crystal & symmetry & theory & E$_{f}$ [eV/atom] & observed \\
\hline
Hf$_{2}$PtS$_{2}$Se$_{4}$ & C2/m & r2SCAN+D4 & -1.17 & - \\
As$_{2}$Ni$_{2}$Pr & I4/mmm & r²SCAN & -0.88 & - \\
Cl$_{6}$CuTa & R-3 & r²SCAN & -1.31 & - \\
BaTe$_{6}$ & P4/mmm & r2SCAN+rVV10 & -0.40 & - \\
CoSiSr & P4/nmm & r2SCAN+rVV10 & -0.42 & - \\
Cl$_{3}$NaS$_{3}$Zr$_{2}$ & P31m & r2SCAN+rVV10 & -1.90 & - \\
Au$_{5}$Li & P-62m & r²SCAN & -0.22 & - \\
K$_{2}$NbO$_{6}$V & C2/m & PBEsol & -2.45 & - \\
Al3BS6 & P1 & HSE06 & -0.97 & - \\
Ag$_{2}$Al$_{7}$Y$_{3}$ & R-3m & r²SCAN & -0.50 & - \\
K6Ti2O7 & P21/c & r2SCAN+rVV10 & -2.45 & - \\
Cd$_{2}$Yb & P6/mmm & r²SCAN & -0.37 & - \\
CrRb$_{2}$Se$_{2}$ & Ibam & r2SCAN+rVV10 & -1.06 & - \\
YC3 & Cmcm & r²SCAN & -0.10 & - \\
YbNiSb & F-43m & r²SCAN & -0.77 & - \\
Ca2H2O & P-3m1 & HSE06+D3 & -1.63 & - \\
LiNbO3-type LiOsO3 & R3c & PBEsol & -1.42 & - \\
rock-salt TbTe & - & PBE & -1.31 & formation enthalpy -340 kJ/mol (powder, 298 K, EMF of concentration cells) \\
InLiMg & Pnma & r²SCAN & -0.26 & - \\
InNbO$_{3}$ & I4$_{1}$md & r²SCAN & -2.29 & - \\
Cu$_{3}$I$_{4}$ & P-43m & r2SCAN+D4 & -0.22 & - \\
LaBi3 & Pm-3m & PBEsol & -0.61 & - \\
BaCaCl8 & C2/m & r2SCAN+rVV10 & -1.77 & - \\
In2Sn17 & P-1 & r2SCAN+rVV10 & 0.07 & - \\